When Ni2GeSi [P21/m] is calculated with r2SCAN meta-GGA, the cell parameter a is 5.233 Å, the unit-cell parameter b is 3.366 Å, the unit-cell parameter c is 5.723 Å, the volumetric mass density is 7.186 g/cm^3, the average nearest-neighbour interatomic distance is 2.292 Å and the cell angle beta (conventional cell) is 90.05 deg.
We ran DFT (PBEsol) on substitutional indium on the iron site in FeIr3 [Pm-3m, no. 221] (substituted fraction x = 1/8) (remark: doubtful: the cells may be in different spin or electronic states, so their differences needn't come from the stated change) and found that its cell parameter a is 3.791 Å, its average distance from the dopant site to its 12 nearest neighbors is 2.763 Å and its lattice volume change on a per-atom basis is 3.647 %.
We ran r2SCAN meta-GGA on substitutional lead on the magnesium site in MgRh2 [Fd-3m, no. 227] (doped with 6.25% lead) and found that its cell parameter a is 7.253 Å, its average distance from the dopant site to its 16 nearest neighbors is 3.075 Å and its lattice volume change on a per-atom basis is 0.594 %.
When substitutional indium on the silicon site in Ge5Si [P31m, no. 157] (substituted fraction x = 1/6) is calculated with r2SCAN meta-GGA, the cell parameter a is 6.904 Å, the unit-cell parameter c is 6.581 Å, the average distance from the dopant site to its 4 nearest neighbors is 2.566 Å and the lattice volume change on a per-atom basis is 1.658 %.
When substitutional rhenium on the niobium site in monoclinic wolframite ScNbO4 (substituted fraction x = 1/4) is calculated with HSE06 hybrid DFT, the cell parameter a is 4.790 Å, the unit-cell parameter b is 5.652 Å, the unit-cell parameter c is 5.117 Å, the average distance from the dopant site to its 6 nearest neighbors is 1.966 Å and the lattice volume change on a per-atom basis is -0.167 %.
When CsHg2GaTe4 [I222, no. 23] is calculated with HSE06 hybrid DFT, the cell parameter a is 7.190 Å, the unit-cell parameter b is 9.190 Å, the unit-cell parameter c is 9.960 Å, the volumetric mass density is 5.622 g/cm^3, the average nearest-neighbour interatomic distance is 2.814 Å and the shortest interatomic contact is 2.642 Å.
When Ta substituting for Hf (15-fold site) in Hf2Ni12P7 [P-6] (1 in 4) is calculated with r2SCAN meta-GGA, the cell parameter a is 8.936 Å, the unit-cell parameter c is 3.524 Å, the average distance from the dopant site to its 15 nearest neighbors is 2.839 Å and the lattice volume change on a per-atom basis is -0.562 %.
We ran r2SCAN meta-GGA on YCo3Cu2 [P6/mmm] and found that its cell parameter a is 4.857 Å and its unit-cell parameter c is 4.128 Å.
We ran r2SCAN meta-GGA on substitutional hafnium on the titanium site (site 3 of 4) in TiVO3 [P1, no. 1] (substituted fraction x = 1/8) (remark: not the ground state) and found that its cell parameter a is 5.088 Å, its unit-cell parameter b is 5.496 Å, its unit-cell parameter c is 7.498 Å, its average distance from the dopant site to its 6 nearest neighbors is 2.079 Å and its lattice volume change on a per-atom basis is 1.630 %.
Experimentally, Ba2SiSe4 (P21/m) has a = 9.18, b = 7.03, c = 6.87 Å (on the paper's own axes). We ran HSE06 hybrid DFT on Ba2SiSe4 [P21/m, no. 11] and found that its cell parameter a is 6.999 Å, its unit-cell parameter b is 7.075 Å and its unit-cell parameter c is 9.223 Å.
When GaAl3As2Sb2 [P3m1] is calculated with r2SCAN meta-GGA, the cell parameter a is 4.180 Å and the unit-cell parameter c is 13.79 Å.
We ran r2SCAN meta-GGA on Cl substituting for S (5-fold site) in LaAuS2 [Pbcm] (1 in 16) and found that its cell parameter a is 6.273 Å, its unit-cell parameter b is 7.409 Å, its unit-cell parameter c is 7.939 Å, its average distance from the dopant atom to the nearest neighboring atom is 3.010 Å and its lattice volume change on a per-atom basis is 0.035 %.
When In substituting for Sn (site 5 of 5) in Sn5S9Se [P3m1] (1 in 15) is calculated with r²SCAN+D3(BJ), the cell parameter a is 3.674 Å, the average distance from the dopant site to its 6 nearest neighbors is 2.618 Å and the lattice volume change on a per-atom basis is -0.307 %.
When W2MoReS8 [Imm2, no. 44] is calculated with r²SCAN+rVV10, the cell parameter a is 3.162 Å, the unit-cell parameter b is 24.88 Å and the unit-cell parameter c is 5.506 Å.
We ran r2SCAN meta-GGA on Al substituting for Fe (site 6 of 6) in Fe11Co [P-6m2] (2.27% Al) and found that its cell parameter a is 2.537 Å, its unit-cell parameter c is 26.11 Å and its lattice volume change on a per-atom basis is 22.85 %.
We ran DFT (PBEsol) on Co substituting for Pd in Pd3In [Pm-3m] (1 in 24) and found that its cell parameter a is 3.963 Å, its average distance from the dopant site to its 12 nearest neighbors is 2.768 Å and its lattice volume change on a per-atom basis is -0.554 %.
We ran DFT (PBEsol) on CoPd3Ni4 [Pm, no. 6] and found that its cell parameter a is 6.279 Å, its unit-cell parameter b is 2.614 Å and its unit-cell parameter c is 6.295 Å.
We ran r2SCAN meta-GGA on substitutional cobalt on the nickel site (site 1 of 3) in Ca2Ni3P4 [P-4m2, no. 115] (substituted fraction x = 1/12) and found that its cell parameter a is 3.874 Å, its unit-cell parameter c is 9.158 Å, its average distance from the dopant site to its 4 nearest neighbors is 2.245 Å and its lattice volume change on a per-atom basis is -0.188 %.
We ran HSE06 hybrid DFT on ordered AlP0.8Sb0.2 [I-4, no. 82] and found that its cell parameter a is 8.857 Å, its unit-cell parameter c is 5.610 Å, its volumetric mass density is 2.872 g/cm^3, its average nearest-neighbour interatomic distance is 2.400 Å and its shortest interatomic contact is 2.374 Å.
We ran HSE06 hybrid DFT on substitutional tin on the antimony site (8-fold site) in Cs6AlSb3 [P21/m, no. 11] (substituted fraction x = 1/12) and found that its cell parameter a is 11.09 Å, its unit-cell parameter b is 6.585 Å, its unit-cell parameter c is 12.86 Å, its average distance from the dopant atom to the nearest neighboring atom is 2.655 Å and its lattice volume change on a per-atom basis is 0.660 %.
When Gd2CuO4 [Cmce] is calculated with DFT (PBEsol), the cell parameter a is 11.85 Å, the unit-cell parameter b is 5.453 Å and the unit-cell parameter c is 5.452 Å.
When Y2Pd4CuGa3 [C222, no. 21] is calculated with r2SCAN meta-GGA, the cell parameter a is 5.685 Å, the unit-cell parameter b is 5.687 Å and the unit-cell parameter c is 11.09 Å.
We ran r2SCAN meta-GGA on substitutional mercury on the gallium site (9-fold site) in SrPt6Ga4 [P-6m2, no. 187] (substituted fraction x = 1/12) and found that its cell parameter a is 7.370 Å, its unit-cell parameter c is 3.991 Å, its average distance from the dopant site to its 9 nearest neighbors is 2.741 Å and its lattice volume change on a per-atom basis is 1.979 %.
When substitutional arsenic on the phosphorus site in CoPSe [Pca21, no. 29] (substituted fraction x = 1/8) is calculated with r2SCAN meta-GGA, the cell parameter a is 5.598 Å, the unit-cell parameter b is 5.633 Å, the unit-cell parameter c is 5.588 Å, the average distance from the dopant site to its 4 nearest neighbors is 2.334 Å and the lattice volume change on a per-atom basis is 1.098 %.